First-principles data

* ZnMn23F48 [P1]: r²SCAN+U magnetic moment 0.07 μB/atom
* Ba24Bi15TaO64 [R3m]: r2SCAN meta-GGA magnetic moment 0.00 μB/atom
* Sc3Ga5O12 [Ia-3d]: HSE06 hybrid DFT magnetic moment 0.00 μB/atom
* MnCo3 [Fm-3m]: r2SCAN meta-GGA magnetic moment 2.27 μB/atom [observed: Co0.75Mn0.25 (alloy, Fm-3m): saturation moment per atom = 0.5 μB (magnetisation)]
* M-type lutetium orthotantalate: r2SCAN meta-GGA magnetic moment 0.00 μB/atom
* Y4Pt3 [I-43d]: r2SCAN meta-GGA magnetic moment 0.00 μB/atom
* CaZn15Nb8N24 [P1]: r²SCANh magnetic moment 0.00 μB/atom
* LaGaTe2 [P2_1/m]: r²SCAN+rVV10 magnetic moment 0.00 μB/atom
* InSb3Te6 [P2_1/m]: r²SCAN+rVV10 magnetic moment 0.00 μB/atom
* Sc4HfN5 [Immm]: DFT (PBEsol) magnetic moment 0.00 μB/atom
* ordered Mg0.25Cd0.25Zn0.5S [I-42m]: r2SCAN meta-GGA magnetic moment 0.00 μB/atom
* TeBrCl [P2_1/c]: r²SCAN+rVV10 magnetic moment 0.00 μB/atom
* Ra2AgScO4 [P4/mmm]: r2SCAN meta-GGA magnetic moment 0.00 μB/atom
* Lu3Al5O12 [Ia-3d]: r2SCAN meta-GGA magnetic moment 0.00 μB/atom
* Hf(CN2)2 (hafnium carbodiimide) [Pbcn]: HSE06 hybrid DFT magnetic moment 0.00 μB/atom
* Ba3Ta4NbO15 [P4/mbm]: r2SCAN meta-GGA magnetic moment 0.00 μB/atom
* Ca4DyO(BO3)3 [Cm]: r²SCAN+rVV10 (remark: 4f moments left out) magnetic moment 0.00 μB/atom
* TaNi2Te2 [Pnma]: r²SCAN+rVV10 magnetic moment 0.00 μB/atom
* eta-carbide Mo3Ni3C: revTPSS magnetic moment 0.00 μB/atom
* Ca4TiN4 [P-1]: r2SCAN meta-GGA magnetic moment 0.00 μB/atom
* LiTi2Ir3 [P-3m1]: r2SCAN meta-GGA magnetic moment 0.00 μB/atom
* Ta3Ga2 [P4/mbm]: r2SCAN meta-GGA magnetic moment 0.00 μB/atom
* SrCdGeS4 [Ama2]: r²SCAN+rVV10 magnetic moment 0.00 μB/atom
* Mg2Mn3O8 [P63mc]: r²SCAN+U magnetic moment 0.69 μB/atom